Computed values

Formula; Space group; Case; Method; Remark; Result; observed
Y6ScAlN8; R-3m, no. 166; -; PET-OMAD-S (machine-learned potential); -; "shear modulus (Hill average) 108.9 GPa; Young's modulus (Hill average) 270.3 GPa; elastic constant C11 314.6 GPa; elastic constant C12 112.6 GPa; elastic constant C13 96.04 GPa; elastic constant C33 327.3 GPa"; -
Co2AgSn; Fm-3m, no. 225; -; PET-OMat-S (machine-learned potential); not the ground state; "shear modulus (Hill average) 46.64 GPa; Young's modulus (Hill average) 125.9 GPa; elastic constant C11 161.8 GPa; elastic constant C12 128.8 GPa; elastic constant C44 90.44 GPa; Poisson's ratio (Hill average) 0.350"; -
Sn2GeSi; P-4m2, no. 115; -; PBE+D3; doubtful; "shear modulus (Hill average) 29.05 GPa; Young's modulus (Hill average) 73.44 GPa; elastic constant C11 95.63 GPa; elastic constant C12 20.89 GPa; elastic constant C13 38.61 GPa; elastic constant C33 79.82 GPa"; -
Ge; I4/mmm; -; Tersoff (force field); -; "shear modulus (Hill average) 42.10 GPa; Young's modulus (Hill average) 104.8 GPa; elastic constant C11 127.5 GPa; elastic constant C12 43.30 GPa; elastic constant C13 23.06 GPa; elastic constant C33 185.4 GPa"; Ge (Fd-3m): shear modulus = 53 GPa, Young's modulus = 133 GPa (polycrystal, 298 K)
rhombohedral dibismuth triselenide; R-3m, no. 166; -; PET-OMat-S+D3(BJ) (machine-learned potential); -; "shear modulus (Hill average) 19.61 GPa; Young's modulus (Hill average) 50.34 GPa; elastic constant C11 77.67 GPa; elastic constant C12 24.53 GPa; elastic constant C13 25.85 GPa; elastic constant C33 48.88 GPa"; Bi2Se3 (rhombohedral, R-3m): Young's modulus = 58.6 GPa (298 K, 360 nm polycrystalline (001)-oriented film on sapphire, nanoindentation)
HfZr2N3; C2/m; C2/m order; SevenNet-l3i5 (machine-learned potential); -; "shear modulus (Hill average) 123.9 GPa; Young's modulus (Hill average) 318.2 GPa; highest zone-centre vibration of the computed cell 489.9 cm⁻¹; energy relative to the Immm order -3.031 meV/atom; Poisson's ratio (Hill average) 0.285; longitudinal speed of sound in a polycrystal 6.676 km/s"; -
BaSrBiCl; P4/mmm, no. 123; -; PET-OMat-S (machine-learned potential); -; "shear modulus (Hill average) 13.95 GPa; Young's modulus (Hill average) 35.31 GPa; elastic constant C11 42.74 GPa; elastic constant C12 24.44 GPa; elastic constant C13 6.53 GPa; elastic constant C33 66.02 GPa"; -
rutile manganous fluoride; -; -; CHGNet 0.3.0 (machine-learned potential); -; "shear modulus (Hill average) 23.63 GPa; Young's modulus (Hill average) 62.73 GPa; Poisson's ratio (Hill average) 0.327; longitudinal speed of sound in a polycrystal 4.957 km/s; transverse speed of sound in a polycrystal 2.511 km/s; elastic Debye temperature 350.0 K"; shear modulus = 29.99 GPa (rutile, 293 K, Hill average of single-crystal constants, pulse ultrasonic), Poisson's ratio = 0.346 (rutile, 298 K, Hill average from single-crystal elastic constants, ultrasonic pulse), longitudinal speed of sound = 5.742 km/s (rutile, 293 K, Hill average of single-crystal constants, pulse ultrasonic), transverse speed of sound = 2.841 km/s (rutile, 300 K, Hill average of single-crystal constants, pulse ultrasonic), Debye temperature = 367 K (rutile, from elastic constants)
AuAgIn3; C2, no. 5; -; MACE-MPA-0 (machine-learned potential); -; "shear modulus (Hill average) 7.02 GPa; Young's modulus (Hill average) 20.05 GPa; Poisson's ratio (Hill average) 0.427; longitudinal speed of sound in a polycrystal 2.463 km/s; transverse speed of sound in a polycrystal 0.878 km/s; elastic Debye temperature 103.4 K"; -
CdHg2Zn3Se6; Cm, no. 8; -; Stillinger-Weber (force field); -; "shear modulus (Hill average) 25.90 GPa; Young's modulus (Hill average) 68.04 GPa; Poisson's ratio (Hill average) 0.313; longitudinal speed of sound in a polycrystal 3.833 km/s; transverse speed of sound in a polycrystal 1.998 km/s; elastic Debye temperature 226.9 K"; -
KYS2; R-3m, no. 166; keeping the KBiS2 lattice; MACE-MPA-0+D3(BJ) (machine-learned potential); -; "shear modulus (Hill average) 26.01 GPa; Young's modulus (Hill average) 62.66 GPa; elastic constant C11 80.94 GPa; elastic constant C12 17.44 GPa; elastic constant C13 17.58 GPa; elastic constant C33 55.66 GPa"; -
TaNbGe4; P2, no. 3; -; PET-MAD-S 1.6 (machine-learned potential); -; "shear modulus (Hill average) 115.3 GPa; Young's modulus (Hill average) 271.1 GPa"; -
bcc Fe; Im-3m; -; MEAM (force field); -; "shear modulus (Hill average) 86.81 GPa; Young's modulus (Hill average) 223.2 GPa; elastic constant C11 243.2 GPa; elastic constant C12 138.6 GPa; elastic constant C44 121.9 GPa; Poisson's ratio (Hill average) 0.285"; shear modulus = 81.6 GPa (bcc), Young's modulus = 211.4 GPa (293 K, soft iron), C11 = 230 GPa (single crystal, 300 K), C12 = 136 GPa (bcc, single crystal, 298 K), C44 = 116 GPa (bcc, 250 K), Poisson's ratio = 0.293 (bcc)
Ba2AlTaO6; Fm-3m; -; PBEsol; -; "shear modulus (Hill average) 105.2 GPa; Young's modulus (Hill average) 263.3 GPa; elastic constant C11 276.8 GPa; elastic constant C12 125.9 GPa; elastic constant C44 131.5 GPa"; -
alpha-cristobalite-like carbon dioxide; -; -; PET-OMat-S+D3(BJ) (machine-learned potential); -; "shear modulus (Hill average) 146.1 GPa; Young's modulus (Hill average) 319.8 GPa; elastic constant C11 353.2 GPa; elastic constant C12 29.88 GPa; elastic constant C13 48.90 GPa; elastic constant C33 236.1 GPa"; CO2 (solid, Pa-3): Young's modulus = 13.12 GPa (80 K)
Cd3Zn3S4Se2; P3m1; -; PET-MAD-S 1.6 (machine-learned potential); -; "shear modulus (Hill average) 20.97 GPa; Young's modulus (Hill average) 56.43 GPa; elastic constant C11 86.98 GPa; elastic constant C12 46.53 GPa; elastic constant C13 42.62 GPa; elastic constant C33 112.8 GPa"; -
TaRuP2; Pmm2, no. 25; -; PET-MAD-S 1.6 (machine-learned potential); -; "shear modulus (Hill average) 92.75 GPa; Young's modulus (Hill average) 241.1 GPa; Poisson's ratio (Hill average) 0.300; longitudinal speed of sound in a polycrystal 5.756 km/s; transverse speed of sound in a polycrystal 3.078 km/s; elastic Debye temperature 418.9 K"; -
SrCa; Pm-3m, no. 221; -; PET-OMat-S (machine-learned potential); -; "shear modulus (Hill average) 5.67 GPa; Young's modulus (Hill average) 14.78 GPa; energy relative to the Pmma structure 6.35 meV/atom; Poisson's ratio (Hill average) 0.303"; -
AlScGaN3; I4mm, no. 107; -; PET-OMAD-S (machine-learned potential); -; "shear modulus (Hill average) 149.0 GPa; Young's modulus (Hill average) 362.6 GPa; elastic constant C11 426.9 GPa; elastic constant C12 36.65 GPa; elastic constant C13 158.2 GPa; elastic constant C33 365.1 GPa"; -
rocksalt lutetium(III) nitride; -; -; SevenNet-l3i5 (machine-learned potential); -; "shear modulus (Hill average) 126.8 GPa; Young's modulus (Hill average) 307.5 GPa; elastic constant C11 344.8 GPa; elastic constant C12 95.00 GPa; elastic constant C44 128.1 GPa; Poisson's ratio (Hill average) 0.212"; -
Ta2NbGe3; P-3m1, no. 164; -; PET-OMat-S (machine-learned potential); -; "shear modulus (Hill average) 41.50 GPa; Young's modulus (Hill average) 113.4 GPa; elastic constant C11 199.5 GPa; elastic constant C12 92.28 GPa; elastic constant C13 132.2 GPa; elastic constant C33 159.6 GPa"; -
Ti2N2ClBr; Pmm2, no. 25; -; PBE+D3(BJ); -; "shear modulus (Hill average) 34.76 GPa; Young's modulus (Hill average) 83.73 GPa; Poisson's ratio (Hill average) 0.204"; -
WGe2SiO8; C2; -; PET-OMat-S (machine-learned potential); -; "shear modulus (Hill average) 17.02 GPa; Young's modulus (Hill average) 33.14 GPa; Poisson's ratio (Hill average) -0.026; longitudinal speed of sound in a polycrystal 2.926 km/s; transverse speed of sound in a polycrystal 2.096 km/s; elastic Debye temperature 260.9 K"; -
NaCl (common salt); -; -; PBE; -; "shear modulus (Hill average) 14.28 GPa; Young's modulus (Hill average) 35.69 GPa; elastic constant C11 47.90 GPa; elastic constant C12 11.74 GPa; elastic constant C44 12.18 GPa"; shear modulus = 14.5 GPa (rock salt, 300 K, Hill average of measured single-crystal elastic constants, Brillouin scattering), Young's modulus = 40 GPa (polycrystal, hot forged), C11 = 48.5 GPa (rocksalt), C12 = 12.88 GPa (cubic, single crystal, 298 K), C44 = 13 GPa (single crystal)
ScGa2Al3N6; Cm, no. 8; -; PET-MAD-S 1.6 (machine-learned potential); -; "shear modulus (Hill average) 97.31 GPa; Young's modulus (Hill average) 248.8 GPa; Poisson's ratio (Hill average) 0.278; longitudinal speed of sound in a polycrystal 8.626 km/s; transverse speed of sound in a polycrystal 4.781 km/s; elastic Debye temperature 705.4 K"; -
CaF2 (calcium difluoride); Fm-3m, no. 225; -; PBE; -; "shear modulus (Hill average) 38.26 GPa; Young's modulus (Hill average) 98.75 GPa; elastic constant C11 153.9 GPa; elastic constant C12 40.86 GPa; elastic constant C44 29.32 GPa"; shear modulus = 44.4 GPa (fluorite), Young's modulus = 108 GPa (polycrystal), C11 = 164.4 GPa (cubic, single crystal, 298 K), C12 = 46 GPa (cubic, single crystal, 298 K), C44 = 33.9 GPa (fluorite, single crystal, 298 K)
PbGeO3 (lead metagermanate); R32, no. 155; -; MACE-MPA-0 (machine-learned potential); -; "shear modulus (Hill average) 36.46 GPa; Young's modulus (Hill average) 99.74 GPa; elastic constant C11 177.2 GPa; elastic constant C12 111.3 GPa; elastic constant C13 90.77 GPa; elastic constant C33 191.3 GPa"; -
GaAlSb2; Ima2, no. 46; -; MACE-MPA-0 (machine-learned potential); -; "shear modulus (Hill average) 25.75 GPa; Young's modulus (Hill average) 66.22 GPa; highest zone-centre vibration of the computed cell 285.6 cm⁻¹; energy relative to the P-4m2 order 0.537 meV/atom; Poisson's ratio (Hill average) 0.286; Vickers hardness (empirical estimate) 3.888 GPa"; Al0.5Ga0.5Sb (alloy, F-43m): Knoop hardness = 335 kgf/mm² (polycrystal)
SiSb; P6_3/mmc, no. 194; -; PBEsol; -; "shear modulus (Hill average) 25.10 GPa; Young's modulus (Hill average) 66.31 GPa; energy relative to the P-6m2 structure -246.6 meV/atom; Poisson's ratio (Hill average) 0.321"; -
TiMoCN; R3m, no. 160; -; PET-OMat-S (machine-learned potential); -; "shear modulus (Hill average) 137.9 GPa; Young's modulus (Hill average) 353.9 GPa; elastic constant C11 469.1 GPa; elastic constant C12 171.4 GPa; elastic constant C13 182.9 GPa; elastic constant C33 433.4 GPa"; -
In3AlP4; P3m1, no. 156; -; PET-OMAD-S (machine-learned potential); -; "shear modulus (Hill average) 31.90 GPa; Young's modulus (Hill average) 82.93 GPa; elastic constant C11 113.7 GPa; elastic constant C12 51.31 GPa; elastic constant C13 39.66 GPa; elastic constant C33 132.8 GPa"; -
lonsdaleite (C); P63/mmc; -; MACE-MPA-0 (machine-learned potential); -; "shear modulus (Hill average) 427.4 GPa; Young's modulus (Hill average) 953.2 GPa; elastic constant C11 1070 GPa; elastic constant C12 177.0 GPa; elastic constant C13 1.77 GPa; elastic constant C33 1216 GPa"; "C (Fd-3m): shear modulus = 534 GPa; C (diamond, Fd-3m): Young's modulus = 1000 GPa"